L12 Pt3Co
functional: HSE06 hybrid DFT
isotropic shear modulus: 89.3 GPa
isotropic Young's modulus: 237 GPa
isotropic Poisson's ratio: 0.326
elastic constant C11: 307 GPa
elastic constant C12: 188 GPa
elastic constant C13: 188 GPa
experiment: C11 = 297 GPa (L12 ordered (Cu3Au type), single crystal, 300 K, inelastic neutron scattering)

Lu-In compound Lu5In3 (P63/mcm)
functional: r²SCAN+D3
volume: 26.4 Å³ per atom

body-centered cubic Ag3PO4, on the r2SCAN structure
functional: B3LYP
calculated band gap: 2.14 eV

γ-CuBr (F-43m)
functional: HSEsol
calculated least direct gap: 2.08 eV
experiment: band gap = 2.94 eV (cubic, 300 K, direct)

RbPSe6 (Pca21)
functional: r²SCAN0
calculated least direct gap: 3.68 eV

tetragonal Cd3P2
functional: PBE0
calculated band gap: 1.27 eV
experiment: band gap = 0.55 eV (bulk)

delafossite AlCuO2 (R-3m)
functional: r²SCAN+D3
volume: 9.8 Å³ per atom
experiment: volume = 10.04 Å³/atom (diffraction)

LiSrAl3N4 (P-1)
functional: r²SCAN+D3
calculated least direct gap: 3.67 eV

NaCl-type ThS
functional: DFT (PBEsol)
lattice constant a: 5.654 Å
experiment: a = 5.682 Å (face-centred cubic)

B1 NaF
functional: r²SCANh
remark: without LO-TO splitting
highest zone-center phonon: 264 cm⁻¹
experiment: highest zone-centre phonon = 250.5 cm⁻¹

CuBa2TeO6 (C2/m)
functional: BEEF-vdW
remark: it relaxed far from the starting structure; without LO-TO splitting
highest zone-center phonon: 630 cm⁻¹

potassium zinc tin selenide K2ZnSn2Se6 (P4/ncc), on the r2SCAN+rVV10 structure
functional: HSE06 with spin-orbit coupling
calculated least direct gap: 2.42 eV